Task: estimate the MACE-MPA-0+D3(BJ) (machine-learned potential) result for tiemannite (mercury selenide) (under an applied pressure of 6 GPa).
Answer: volume 26.8 Å³ per atom
Experiment gives HgSe (F-43m) at ambient pressure a volume of 27.98 Å³/atom (diffraction).

Task: estimate the PBEsol result for K4ZnAs2 (space group R-3m).
Answer: volume 35.6 Å³ per atom
In the lab, it shows a volume of 36.67 Å³/atom (293 K, diffraction).

Task: estimate the PBE+D3 result for B2NP (space group Cm) (+1.5% strain applied along the [010] axis).
Answer: volume 9.8 Å³ per atom

Q: What does revPBE give for Pb2SSe (space group P3m1)?
A: The volume is 30.4 Å³ per atom.

Q: What does PET-MAD-S 1.6 (machine-learned potential) give for 2H-aluminum nitride (+3% strain applied along the [1-100] axis)?
A: The volume is 10.6 Å³ per atom.
Measurements on unstrained AlN (P63mc) find a volume of 10.43 Å³/atom (diffraction).

Q: What does GFN1-xTB (tight binding) give for hexagonal close-packed titanium (biaxially strained by +0.8% in the (0001) plane)?
A: The volume is 18.4 Å³ per atom.
As measured, unstrained Ti (P63/mmc) has a volume of 17.66 Å³/atom (diffraction).

Q: What does PBEsol give for Os2Al3 (space group I4/mmm)?
A: The volume is 13.6 Å³ per atom.

Task: estimate the PET-OMAD-S (machine-learned potential) result for La2BiSb (space group P4/mmm).
Answer: volume 35.0 Å³ per atom

Task: estimate the PBE result for NiAs-type IrSn (space group P63/mmc) (biaxially strained by -0.8% in the (0001) plane).
Answer: volume 19.7 Å³ per atom
In the lab, unstrained IrSn (P63/mmc) shows a volume of 19.05 Å³/atom (diffraction).

Task: estimate the PBE result for Mg2Ni3B (space group R-3m).
Answer: volume 11.8 Å³ per atom

Q: What does optB86b-vdW give for B2AlN3 (space group I-4m2)?
A: The volume is 7.4 Å³ per atom.

Task: estimate the PBEsol result for cooperite (platinum(II) sulfide) (-0.75% strain applied along the [001] axis).
Answer: volume 18.3 Å³ per atom
Experiment gives unstrained PtS (P42/mmc) a volume of 18.36 Å³/atom (diffraction).

Task: estimate the GFN1-xTB (tight binding) result for InAl3P4 (space group R3m).
Answer: volume 22.7 Å³ per atom

Task: estimate the PET-MAD-S 1.6 (machine-learned potential) result for Rb (space group Im-3m).
Answer: volume 93.7 Å³ per atom
In experiments on Rb (Im-3m), the volume is 88.37 Å³/atom (77 K, diffraction).

Q: What does PBE give for rock-salt SrS (space group Fm-3m)?
A: The volume is 27.9 Å³ per atom.
In the lab, it shows a volume of 27.27 Å³/atom (diffraction).

Q: What does r2SCAN give for LiAuGe (space group P63/mmc)?
A: The volume is 16.6 Å³ per atom.